{"formula": "η-Sn₄Au", "sg": "Ccce", "xc": "PET-OMat-S (machine-learned potential)", "volume [Å³/atom]": 26.4, "measured": "Sn4Au (Aea2): volume 24.84 Å³/atom (diffraction)"}
{"formula": "Al₄VNbSc₂Sb₄", "sg": "C222", "xc": "PBEsol", "volume [Å³/atom]": 19.0}
{"formula": "CuLa₂S₄", "sg": "I4/mmm", "xc": "PBE", "volume [Å³/atom]": 22.1, "measured": "CuLa2S4 (P21/c): volume 21.90 Å³/atom (diffraction)"}
{"formula": "R-phase FeBiO₃", "case": "-0.75% (0001) biaxial strain", "xc": "SevenNet-0 (machine-learned potential)", "volume [Å³/atom]": 12.8, "measured": "unstrained FeBiO3 (R3c): volume 12.47 Å³/atom (295 K, diffraction)"}
{"formula": "tetragonal KSbF₆", "sg": "P4₂/mcm", "case": "at p = 2.5 GPa", "xc": "PBEsol", "volume [Å³/atom]": 15.4}
{"formula": "Ag2TaNbO6", "sg": "R3", "case": "+1.6% biaxial strain in the (11-20) plane", "xc": "CHGNet 0.3.0 (machine-learned potential)", "volume [Å³/atom]": 12.9}
{"formula": "Co₂Si", "sg": "Fm-3m", "case": "non-spin-polarized", "xc": "PBE", "volume [Å³/atom]": 12.2, "measured": "Co2Si (Pnma): volume 10.89 Å³/atom (diffraction)"}
{"formula": "Ti₂CSi", "sg": "Pmm2", "case": "+0.8% (001) biaxial strain", "xc": "MACE-MPA-0 (machine-learned potential)", "volume [Å³/atom]": 13.5}
{"formula": "ordered Sn₀.₅Ge₀.₄Si₀.₁", "sg": "Cm", "xc": "LDA", "volume [Å³/atom]": 26.8}
{"formula": "CuNaO", "sg": "I4/mmm", "case": "-3.6% (001) biaxial strain", "xc": "PBE", "volume [Å³/atom]": 14.9, "measured": "unstrained CuNaO (I4/mmm): volume 15.27 Å³/atom (diffraction)"}
{"formula": "Cs₄Ge₃S₃", "sg": "Fmm2", "xc": "CHGNet 0.3.0 (machine-learned potential)", "volume [Å³/atom]": 36.6}
{"formula": "ilmenite-type NbLiO₃", "xc": "MACE-MPA-0 (machine-learned potential)", "volume [Å³/atom]": 11.7, "measured": "volume 11.26 Å³/atom (diffraction)"}
{"formula": "ordered Hg₀.₆Zn₀.₂Cd₀.₂Se₀.₂Te₀.₈", "sg": "Cm", "xc": "AM05", "volume [Å³/atom]": 32.7}
{"formula": "NbHfC₂", "sg": "P4/mmm", "xc": "MACE-MPA-0 (machine-learned potential)", "volume [Å³/atom]": 12.0}
{"formula": "Sn₂GeSe₃", "sg": "P-3m1", "xc": "PET-OMat-S (machine-learned potential)", "volume [Å³/atom]": 26.0}
{"formula": "ordered ScTa₀.₅Nb₀.₅N₂", "sg": "P3m1", "case": "+2.4% (11-20) biaxial strain", "xc": "PBE", "volume [Å³/atom]": 11.3}